Calculated properties

r2SCAN meta-GGA run on 2H-SiC in P63mc, started as wurtzite finished: volume per atom = 10.3 Å^3/atom [experimental value: volume 10.34 Å³/atom (diffraction)]
DFT (PBEsol) run on TaGe in Fm-3m finished: volume per atom = 17.6 Å^3/atom
SCAN run on PbZn3Te4 in P-43m finished: volume per atom = 32.4 Å^3/atom
HSE06 hybrid DFT run on Ga2Sb in P63/mmc, uniaxial strain ε = -1.2% along [0001] finished: volume per atom = 21.6 Å^3/atom
DFT-LDA run on ordered Ba0.5Ca0.5IrGe3 in Amm2 finished: volume per atom = 19.6 Å^3/atom
vdW-DF2 run on HgBe3S3Se in R3m finished: volume per atom = 18.9 Å^3/atom
r²SCAN+D3(BJ)-ATM run on ordered Ba0.75Ca0.25Se in P4/mmm, uniaxial strain ε = -4.5% along [110] finished: volume per atom = 32.8 Å^3/atom
r2SCAN meta-GGA run on Cu2Ga2TeSe3 in C2 finished: volume per atom = 23.2 Å^3/atom
optPBE-vdW run on ScNbO4 in C2/c finished: volume per atom = 11.3 Å^3/atom
DFT-LDA run on Pt5SiAs in P4/mmm finished: volume per atom = 15.3 Å^3/atom
PET-OMat-S (machine-learned potential) run on ScRhH6 in R-3m finished: volume per atom = 7.4 Å^3/atom
DFT (PBEsol) run on Y3Ag2Al in P4/mmm finished: volume per atom = 22.9 Å^3/atom
r2SCAN meta-GGA run on Y2In2Se in R-3m finished: volume per atom = 26.0 Å^3/atom
SevenNet-0 (machine-learned potential) run on PdCuNiSn2 in P3m1 finished: volume per atom = 17.8 Å^3/atom
r²SCAN+D3(BJ) run on ordered FeTaTe0.5Se2.5 in Pm (remark: not the ground state) finished: volume per atom = 23.0 Å^3/atom
PET-OMat-S (machine-learned potential) run on LuNi4Ge in F-43m finished: volume per atom = 13.4 Å^3/atom
r2SCAN meta-GGA run on In2Si2S3O3 in P1 finished: volume per atom = 17.2 Å^3/atom
DFT-LDA run on KBiTe2 in R3m finished: volume per atom = 35.1 Å^3/atom
EAM (force field) run on TaPt in P4/mmm (remark: doubtful: it relaxed to a cell whose proportions differ from the given one's by over 8%) finished: volume per atom = 16.6 Å^3/atom
PET-OMAD-S+D3(BJ) (machine-learned potential) run on SeOF2 in Pca21, pressure: 4 GPa finished: volume per atom = 12.9 Å^3/atom [experimental value: SeOF2 (Pca21) at ambient pressure: volume 16.44 Å³/atom (diffraction)]
r²SCAN+D3(BJ)-ATM run on Al2Ga2N3P in Cm finished: volume per atom = 12.8 Å^3/atom
r2SCAN meta-GGA run on Ga2AlN3 in P3m1, uniaxial strain ε = +3% along [0001] finished: volume per atom = 11.3 Å^3/atom
rev-vdW-DF2 run on B2 VRu, under biaxial strain of +3% in the (110) plane finished: volume per atom = 13.7 Å^3/atom [experimental value: unstrained VRu (Pm-3m): volume 13.50 Å³/atom (diffraction)]
rVV10 run on AgAl in Cmme finished: volume per atom = 17.2 Å^3/atom [experimental value: AgAl (R-3m): volume 17.18 Å³/atom (diffraction)]
TPSS run on cubic MnZrF6 in Fm-3m finished: volume per atom = 17.7 Å^3/atom
DFT-LDA run on ordered Mg0.5Zn0.5O in P4/mmm, pressure: 10 GPa finished: volume per atom = 8.8 Å^3/atom
HSE12s+SOC run on RuPtO4 in Cmmm, pressure: 4 GPa finished: volume per atom = 10.3 Å^3/atom
PET-OMAD-S (machine-learned potential) run on BaHfN2 in P4/nmm finished: volume per atom = 17.6 Å^3/atom
r2SCAN meta-GGA run on ordered IrIn0.5Ga0.5 in P4/mmm finished: volume per atom = 15.3 Å^3/atom
HSEsol run on NiSn in P63/mmc, +1.5% uniaxial strain along [0001] finished: volume per atom = 16.5 Å^3/atom [experimental value: unstrained NiSn (P63/mmc): volume 18.18 Å³/atom (diffraction)]
r2SCAN meta-GGA run on Sc2AlInO6 in P21/c finished: volume per atom = 10.6 Å^3/atom
HSE06 hybrid DFT run on CuIn2Sn2 in Fmm2 finished: volume per atom = 23.5 Å^3/atom